First-principles data

When CdSe [Fm-3m] is calculated with PBEsol, the VRH shear modulus G is 32.86 GPa, the aggregate Young's modulus Y (VRH) is 85.77 GPa, the C11 is 139.9 GPa, the C12 is 39.98 GPa, the C44 is 24.68 GPa and the VRH Poisson's ratio is 0.305. In the lab, CdSe (P63mc) shows a shear modulus of 15.3 GPa, a Young's modulus of 50 GPa and a Poisson's ratio of 0.37.
We ran PET-OMAD-S (machine-learned potential) on NbIn3N4 [Pm-3m] and found that its VRH shear modulus G is 78.63 GPa, its aggregate Young's modulus Y (VRH) is 207.6 GPa, its max. Γ phonon freq. (computed cell) is 505.9 cm⁻¹ and its energy of mixing ΔE_mix (reference states: InN and NbN, both in space group Fm-3m) is 214.4 meV per atom.
When In2AsP [P3m1] is calculated with GFN1-xTB (tight binding), the VRH shear modulus G is 19.52 GPa, the aggregate Young's modulus Y (VRH) is 52.88 GPa, the C11 is 88.09 GPa, the C12 is 48.82 GPa, the C13 is 40.55 GPa and the C33 is 109.5 GPa.
When Mg12Co5Ni [C222] is calculated with EAM (force field) (remark: doubtful: it relaxed to a cell whose proportions differ from the given one's by over 8%), the VRH shear modulus G is 18.21 GPa, the aggregate Young's modulus Y (VRH) is 49.96 GPa, the max. Γ phonon freq. (computed cell) is 323.3 cm⁻¹ and the energy of mixing ΔE_mix (reference states: Mg2Ni and Mg2Co, both in space group P6222) is 0.224 meV per atom.
We ran SevenNet-0 (machine-learned potential) on BaSrZrTiO6 [Pmmm] and found that its VRH shear modulus G is 84.65 GPa, its aggregate Young's modulus Y (VRH) is 216.0 GPa and its max. Γ phonon freq. (computed cell) is 759.5 cm⁻¹.
When antifluorite K2S is calculated with PET-OMat-S+D3(BJ) (machine-learned potential), the VRH shear modulus G is 8.60 GPa, the aggregate Young's modulus Y (VRH) is 22.66 GPa, the C11 is 34.28 GPa, the C12 is 13.85 GPa, the C44 is 7.67 GPa and the VRH Poisson's ratio is 0.317.
When Ga4TeSe3 [P2/m] is calculated with PET-OMAD-S+D3(BJ) (machine-learned potential), the VRH shear modulus G is 20.83 GPa, the aggregate Young's modulus Y (VRH) is 52.58 GPa and the VRH Poisson's ratio is 0.262.
We ran PBEsol on Al2PAs [Pmn2_1] and found that its VRH shear modulus G is 42.57 GPa, its aggregate Young's modulus Y (VRH) is 108.3 GPa, its VRH Poisson's ratio is 0.272, its empirical-model Hv is 6.428 GPa, its polycrystalline longitudinal sound velocity is 6.656 km/s and its vt (polycrystal) is 3.723 km/s.
We ran EAM (force field) on NiCu6 [C2/m] and found that its VRH shear modulus G is 53.36 GPa, its aggregate Young's modulus Y (VRH) is 142.7 GPa, its VRH Poisson's ratio is 0.337, its polycrystalline longitudinal sound velocity is 4.942 km/s, its vt (polycrystal) is 2.451 km/s and its elastic Debye temperature θD is 360.3 K.
We ran PET-OMat-S+D3(BJ) (machine-learned potential) on InGa5Se4S2 [Cm] and found that its VRH shear modulus G is 17.98 GPa, its aggregate Young's modulus Y (VRH) is 45.14 GPa and its VRH Poisson's ratio is 0.255.
When CdHgSeTe [P3m1] is calculated with PBE (remark: doubtful), the VRH shear modulus G is 12.16 GPa, the aggregate Young's modulus Y (VRH) is 32.99 GPa, the C11 is 55.23 GPa, the C12 is 34.26 GPa, the C13 is 24.91 GPa and the C33 is 65.49 GPa.
We ran r2SCAN on A15 Nb3Si and found that its VRH shear modulus G is 74.20 GPa, its aggregate Young's modulus Y (VRH) is 196.9 GPa, its C11 is 320.8 GPa, its C12 is 123.9 GPa, its C44 is 61.33 GPa and its VRH Poisson's ratio is 0.327.
When Cs3BrI2 [Cmmm] is calculated with MACE-MPA-0 (machine-learned potential), the VRH shear modulus G is 5.72 GPa and the aggregate Young's modulus Y (VRH) is 14.49 GPa.
We ran PET-OMat-S (machine-learned potential) on Ga3Al2PSb3As [Cm] and found that its VRH shear modulus G is 32.99 GPa, its aggregate Young's modulus Y (VRH) is 82.11 GPa, its max. Γ phonon freq. (computed cell) is 388.4 cm⁻¹, its energy of mixing ΔE_mix (reference states: Ga3Al2PAs4 and Ga3Al2PSb4, both in space group Cm) is 0.868 meV per atom, its VRH Poisson's ratio is 0.244 and its empirical-model Hv is 4.981 GPa.
When AuCu3-type YIn3 [Pm-3m] is calculated with PET-MAD-S 1.6 (machine-learned potential), the VRH shear modulus G is 26.77 GPa, the aggregate Young's modulus Y (VRH) is 68.82 GPa, the C11 is 81.30 GPa, the C12 is 39.47 GPa, the C44 is 31.58 GPa and the VRH Poisson's ratio is 0.285.
When ZnCdS2 [P-4m2] is calculated with Stillinger-Weber (force field), the VRH shear modulus G is 33.41 GPa, the aggregate Young's modulus Y (VRH) is 87.05 GPa, the energy of mixing ΔE_mix (reference states: ZnS and CdS, both in space group F-43m) is 18.29 meV per atom, the VRH Poisson's ratio is 0.303, the polycrystalline longitudinal sound velocity is 5.106 km/s and the vt (polycrystal) is 2.715 km/s.
We ran PET-OMat-S (machine-learned potential) on Ca3AgAu2PSb2 [Pm] and found that its VRH shear modulus G is 23.39 GPa, its aggregate Young's modulus Y (VRH) is 61.58 GPa, its max. Γ phonon freq. (computed cell) is 228.3 cm⁻¹ and its energy of mixing ΔE_mix (reference states: Ca3Ag3PSb2 and Ca3Au3PSb2, both in space group P-6) is 3.186 meV per atom.
When SnGe3Si4C8 [R3m] is calculated with PET-OMat-S (machine-learned potential), the VRH shear modulus G is 144.8 GPa, the aggregate Young's modulus Y (VRH) is 340.3 GPa, the C11 is 391.1 GPa, the C12 is 77.73 GPa, the C13 is 52.63 GPa and the C33 is 420.9 GPa.
When Sr2PbAl3Ge3H3 [R3] is calculated with PBEsol, the VRH shear modulus G is 36.78 GPa, the aggregate Young's modulus Y (VRH) is 89.30 GPa, the max. Γ phonon freq. (computed cell) is 1273 cm⁻¹, the VRH Poisson's ratio is 0.214, the polycrystalline longitudinal sound velocity is 4.481 km/s and the vt (polycrystal) is 2.704 km/s.
When Ti5C2N3 [C2/m] is calculated with PET-MAD-S 1.6 (machine-learned potential), the VRH shear modulus G is 171.1 GPa and the aggregate Young's modulus Y (VRH) is 420.4 GPa. Experiment gives Ti5C2N3 (alloy, Fm-3m) a Young's modulus of 459 GPa (298 K, sound velocity). Experiment gives TiC0.40N0.60 (alloy, Fm-3m) a shear modulus of 199 GPa (296 K, surface Brillouin scattering).
We ran Tersoff (force field) on SiGe3 [P-4m2] and found that its VRH shear modulus G is 57.42 GPa, its aggregate Young's modulus Y (VRH) is 139.3 GPa, its ΔH_mix from the Fd-3m end members Ge and Si is 6.123 meV per atom, its VRH Poisson's ratio is 0.213, its polycrystalline longitudinal sound velocity is 5.816 km/s and its vt (polycrystal) is 3.512 km/s.
When Mg4ZnO5 [I4/mmm] is calculated with MACE-MPA-0+D3(BJ) (machine-learned potential), the VRH shear modulus G is 109.8 GPa, the aggregate Young's modulus Y (VRH) is 269.0 GPa, the C11 is 319.2 GPa, the C12 is 69.55 GPa, the C13 is 101.3 GPa and the C33 is 282.4 GPa.
When Co4NiCu [Cm] is calculated with MACE-MPA-0 (machine-learned potential), the VRH shear modulus G is 85.62 GPa, the aggregate Young's modulus Y (VRH) is 221.8 GPa, the max. Γ phonon freq. (computed cell) is 265.9 cm⁻¹, the energy of mixing ΔE_mix (reference states: Co5Cu and Ni5Cu, both in space group Cm) is -12.09 meV per atom, the VRH Poisson's ratio is 0.295 and the polycrystalline longitudinal sound velocity is 5.747 km/s.
When CsRbSnI6 [F-43m] is calculated with PBEsol+D3(BJ) (remark: doubtful: the run may have ended in a false, metastable or unconverged electronic or spin state), the VRH shear modulus G is 6.69 GPa, the aggregate Young's modulus Y (VRH) is 18.37 GPa and the VRH Poisson's ratio is 0.372.
We ran PET-OMat-S (machine-learned potential) on TiNb7N8 [Pmm2] and found that its VRH shear modulus G is 163.1 GPa, its aggregate Young's modulus Y (VRH) is 416.4 GPa and its VRH Poisson's ratio is 0.277.
We ran PET-OMAD-S (machine-learned potential) on La2YS3 [Immm] and found that its VRH shear modulus G is 31.31 GPa, its aggregate Young's modulus Y (VRH) is 84.48 GPa, its max. Γ phonon freq. (computed cell) is 263.9 cm⁻¹, its energy of mixing ΔE_mix (reference states: LaS and YS, both in space group Fm-3m) is 17.82 meV per atom, its VRH Poisson's ratio is 0.349 and its polycrystalline longitudinal sound velocity is 4.928 km/s.
When Fe2Co3Al [P4/mmm] is calculated with PET-OMat-S (machine-learned potential), the VRH shear modulus G is 89.12 GPa, the aggregate Young's modulus Y (VRH) is 227.7 GPa, the C11 is 236.4 GPa, the C12 is 134.7 GPa, the C13 is 138.5 GPa and the C33 is 238.2 GPa.
We ran SevenNet-0 (machine-learned potential) on Ti3CN2 [P2_1/m] and found that its VRH shear modulus G is 153.1 GPa, its aggregate Young's modulus Y (VRH) is 389.4 GPa and its VRH Poisson's ratio is 0.272.
We ran PBEsol on SnGe2Si3N8 [Pm] and found that its VRH shear modulus G is 78.88 GPa and its aggregate Young's modulus Y (VRH) is 205.2 GPa.
When CdZn5Te3Se3 [Cm] is calculated with Stillinger-Weber (force field), the VRH shear modulus G is 29.17 GPa, the aggregate Young's modulus Y (VRH) is 76.29 GPa, the max. Γ phonon freq. (computed cell) is 308.3 cm⁻¹, the VRH Poisson's ratio is 0.308, the polycrystalline longitudinal sound velocity is 4.347 km/s and the vt (polycrystal) is 2.291 km/s.
When GaAl5As5P [Cm] is calculated with PET-OMat-S (machine-learned potential), the VRH shear modulus G is 19.28 GPa, the aggregate Young's modulus Y (VRH) is 53.29 GPa, the max. Γ phonon freq. (computed cell) is 320.7 cm⁻¹ and the energy of mixing ΔE_mix (reference states: GaAl5As6 and GaAl5P6, both in space group C2/m) is 0.557 meV per atom.
When MgO [F-43m] is calculated with r2SCAN, the VRH shear modulus G is 50.78 GPa, the aggregate Young's modulus Y (VRH) is 134.3 GPa, the C11 is 155.6 GPa, the C12 is 111.0 GPa and the C44 is 87.22 GPa. When MgO (Fm-3m) is measured, the shear modulus is 130.8 GPa. When MgO (rock-salt, Fm-3m) is measured, the Young's modulus is 300 GPa.